Al2O3: α-Al2O3 with 1 C, 1 N and 1 O added, and 2 Al removed, in charge state −1, structure f7f6ba by our DFT code (PBEsol) => energy change from the start -2.31 eV
VIrGe (Pnma) by r2SCAN meta-GGA => largest atomic magnetic moment 1.92 Bohr magnetons, saturation magnetisation μ_0M_s 0.00 T, abs((N_↑ − N_↓)/(N_↑ + N_↓)) at EF 0.0 %, ferromagnetic stabilization energy relative to the lowest competing magnetic order -105 meV per magnetic atom
SrCu3Zn2 (P6/mmm), (0001) surface by r2SCAN meta-GGA => surface formation energy 1.1 J/m2
Cu₂O with 10^17.1 sodium dopant atoms per cubic centimetre, synthesized at 800 °C with the anion share set to 0.62 by our DFT code (r2SCAN) => acceptor ionization energy EA 0.145 eV, log10 of the compensating charge concentration in cm⁻³ 15.54
Tb₅Ni₂Pb (I4/mcm) by r2SCAN meta-GGA (remark: 4f moments left out; the magnetic order is undecided) => total magnetic moment per atom 0.1 Bohr magnetons per atom
CH₃/CCH-functionalized Ge(111) surface (coverages of ⅔ and ⅓, respectively) at a strain of −1% by DFT (PBEsol) (remark: counted from the hydrogen-terminated face) => change in surface stress -0.0496 N/m
Se–Ga in 2 µm of silicon, doped to 1.2e15 cm⁻³ by PBE plus HSE06's difference at one k-point, with HSE06 band edges => first defect level above the valence band maximum 0.905 eV, depth of the last level below the conduction band edge 0.249 eV
RbPbI3 (Pnma) by r2SCAN+rVV10 => ΔHf -1.2 eV atom⁻¹
SrSc2Se4 (Pnma), start: r²SCAN by G0W0 from r2SCAN => G0W0-corrected r2SCAN minimum direct band gap 2.35 eV, minimum direct gap minus fundamental gap from G0W0 on top of r2SCAN 0.00 eV
AgCuZnCl4 (Cmcm) by HSE06 hybrid DFT => calculated band gap Eg 3.0 eV
lithium hydroxide (P2₁3) by r2SCAN meta-GGA => cell volume per atom 8 A^3/atom; vs experiment: LiOH (P4/nmm): volume = 9.08 Å³/atom (diffraction)
AcWN3 (R3c) by HSE06 hybrid DFT => calculated direct gap Eg^dir 1.91 eV
as-grown diamond (C) with 10^19 cm⁻³ Be doping (growth temperature 900 °C) by our DFT code (r2SCAN) (remark: an upper limit) => log10 of the compensating charge concentration in cm⁻³ 12, log10 of the solubility limit in cm⁻³ 10.00
rubidium germanium chloride (P2₁/m) by r2SCAN meta-GGA => high-frequency dielectric constant ε∞ (r2SCAN) 2.98
AcPt₂Sn (Pmma) by r2SCAN+rVV10 => ΔHf -1.0 eV atom⁻¹
KCaPO₄ (P3m1) by r2SCAN+rVV10 => calculated direct gap Eg^dir 5.52 eV
AlSb/AlGa₃Sb₄ (cation first, ε = +0.9% in AlGa₃Sb₄) by our DFT code (r2SCAN) (remark: positive if it keeps its carrier in the second material) => valence-band offset ΔEv 0.293 eV, conduction-band discontinuity ΔEC 0.519 eV
LiBr·H₂O (Amm2) by r2SCAN meta-GGA => ΔHf -1.3 eV atom⁻¹; vs experiment: LiBr(H2O) (phase not stated): formation enthalpy = -662.3 kJ/mol, or -1.373 eV/atom (298.15 K)
K2PtF4 (C2/m) by r2SCAN+rVV10 => cell volume per atom 17 A^3/atom
WSe₂ with 10^18 arsenic dopant atoms per cubic centimetre, synthesized at 1000 °C with the anion share set to 0.1 by VASP (PBEsol with hybrid band edges) => log10 of the free hole concentration p in cm⁻³ 17.02, acceptor ionization energy EA 0.189 eV, dopant supersaturation -0.611 eV
HO–Si–CH₂–Si(O)(O)–F surface dimer under +1.5% strain by Quantum ESPRESSO (PBE, equivalent core) => ΔBE(O 1s) 0.02 eV, ΔEB(Si 2p) of the right atom 3.83 eV
Na8HgCd3Cl16 (Pm) by r2SCAN meta-GGA => ΔHf -1.7 eV atom⁻¹
4H-PbI2 (P63mc), interstitial H by the study of a defect (r2SCAN+rVV10, against HSE06's band edges) => formation energy of the defect with the Fermi level at mid-gap, under growth conditions that favour it 2.04 eV
K₂Cu₉S₇ (Imm2) by r2SCAN meta-GGA => total magnetic moment per atom 0.0 Bohr magnetons per atom